Calculated properties

Within r²SCAN+rVV10, a random mixed crystal of Pb0.491Ba0.509S in Fm-3m is found to have a V/N of 29.6 Å³/atom.

Within r2SCAN, a random mixed crystal of Sc0.25Hf0.75Al3 in Pm-3m is found to have a V/N of 16.8 Å³/atom.

Zn4P6ON12 in I-43m was studied in r2SCAN, where its V/N equals 11.2 Å³/atom.

Within r²SCAN+rVV10, a random mixed crystal of Si(S0.25Se0.75)2 in Ibam is found to have a V/N of 27.2 Å³/atom.

Hf2ZrC3 in P-3m1 was studied in r2SCAN, where its V/N equals 12.7 Å³/atom.

Measurements on FeSO4 (Pnma) find a volume of 11.81 Å³/atom (293 K, diffraction). FeSO4 in Pnma was studied in r²SCAN+U, where its V/N equals 11.9 Å³/atom.

Within r2SCAN, a random mixed crystal of Cu2Zn0.25Mn0.75SiSe4 in Pmn21 is found to have a V/N of 21.5 Å³/atom.

Sr2Co(BO3)2 in C2/m was studied in r²SCAN+U, where its V/N equals 11.4 Å³/atom.

Ba2Ni in P63mc was studied in r²SCAN+rVV10, where its V/N equals 41.5 Å³/atom.

Hf4NbC4 in I4/m was studied in r2SCAN, where its V/N equals 13.6 Å³/atom.

Within r2SCAN, MoFeP in Pnma is found to have a V/N of 11.9 Å³/atom.

A random alloy of SnS0.25Se0.75 in Pnma was studied in r²SCAN+rVV10, where its V/N equals 26.6 Å³/atom.

Within r²SCAN+U, Mg4NiO5 in C2/m is found to have a V/N of 9.2 Å³/atom.

A random mixed crystal of NiPt0.75Fe0.25 in P4/mmm was studied in r2SCAN, where its V/N equals 12.7 Å³/atom.

A random alloy of Sr2V0.467Rh0.533O4 in I4/mmm was studied in r²SCAN+U, where its V/N equals 13.4 Å³/atom.

Within r2SCAN, Sr3CuFe2O8 in Pmmm is found to have a V/N of 12.0 Å³/atom.

Within r²SCAN+rVV10, RbOsH2Br8 in P-1 is found to have a V/N of 27.2 Å³/atom.

Experiment gives FeCl2 (R-3m) a volume of 21.91 Å³/atom (diffraction). Within r²SCAN+U+rVV10, FeCl2 in C2/m is found to have a V/N of 21.6 Å³/atom.

double perovskite Sr2YRuO6 was studied in r2SCAN, where its V/N equals 13.7 Å³/atom.

A random mixed crystal of Cr1.25Ta3.75Si3 in I4/mcm was studied in r2SCAN, where its V/N equals 15.1 Å³/atom.

Within r²SCAN+rVV10, NbBSe in R-3m is found to have a V/N of 15.1 Å³/atom.

NiPtBi4 in P2/m was studied in r²SCAN+rVV10, where its V/N equals 25.6 Å³/atom.

Within r²SCAN+rVV10, a random mixed crystal of ZnSn0.875Si0.125As2 in I-42d is found to have a V/N of 24.5 Å³/atom.

A random alloy of Gd3Nb0.5Sb0.5O7 in Cmcm was studied in r2SCAN (remark: The cell didn't keep the structure that is given, since the atoms of one kind of site moved 0.18 Å together, so its values are those of a distorted form), where its V/N equals 13.7 Å³/atom.

Sn5O6 in P21/c was studied in r²SCAN+rVV10, where its V/N equals 17.2 Å³/atom.

Within r²SCAN+rVV10, SrRuB in P4/nmm is found to have a V/N of 23.5 Å³/atom.

Within r2SCAN, a random alloy of Zr6Fe0.75Pt0.25Sb2 in P-62m is found to have a V/N of 21.6 Å³/atom.

Ta2Se3S in P-1 was studied in r²SCAN+rVV10, where its V/N equals 21.9 Å³/atom.

A random mixed crystal of ZnSn(Sb0.75As0.25)2 in I-42d was studied in r²SCAN+rVV10, where its V/N equals 29.4 Å³/atom.

A random mixed crystal of Ca0.25La0.75Ni2Ge2 in I4/mmm was studied in r2SCAN, where its V/N equals 17.1 Å³/atom.

Within r²SCAN+rVV10, a random mixed crystal of Cd0.625Mg0.375GeAs2 in I-42d is found to have a V/N of 24.7 Å³/atom.

Within r2SCAN, a random alloy of RhAl0.233Zn0.767 in Pm-3m is found to have a V/N of 13.2 Å³/atom.